Simulation summary

- TiTeF8 [No. 121]: r2SCAN+rVV10 volume 15.0 Å³/atom
- BaY2S4 [No. 115]: r2SCAN+rVV10 volume 23.6 Å³/atom
- CoPt2Te4 [No. 164]: r2SCAN+rVV10 volume 24.0 Å³/atom
- Ag3(HSeO4)(SeO4) [P1]: r²SCAN volume 14.7 Å³/atom
- Bi2TeSe5 [No. 11]: r2SCAN+rVV10 volume 29.2 Å³/atom
- MnO [Pbca]: r2SCAN+U volume 13.9 Å³/atom; vs observed: MnO (Fm-3m): volume 11.02 Å³/atom (diffraction)
- BaGa5Si3 [No. 129]: r²SCAN volume 22.4 Å³/atom
- BiTaCl8 [No. 62]: rev-vdW-DF2 volume 29.8 Å³/atom